compound; space group; theory; result; experiment
monoclinic TlSeH; No. 11; r²SCAN, averaged at 300 K; avg. mh* 0.41 m_0; -
cubic mercuric fluoride; -; r²SCAN+rVV10; cell volume per atom 14 Å3/atom; volume = 14.17 Å³/atom (diffraction)
BeCO3; Ama2; r²SCAN+rVV10; enthalpy of formation -2.1 eV atom⁻¹; BeCO3 (phase not stated): formation enthalpy = -245 kcal/mol (298.15 K)
orthorhombic Li2MgPdO3 (lithium magnesium palladium oxide); No. 47; r2SCAN; "ρ_calc 4.52 g cm⁻³; energy relative to the most stable decomposition products 76 meV per atom; cohesive energy (E_coh) 4.34 eV atom⁻¹"; -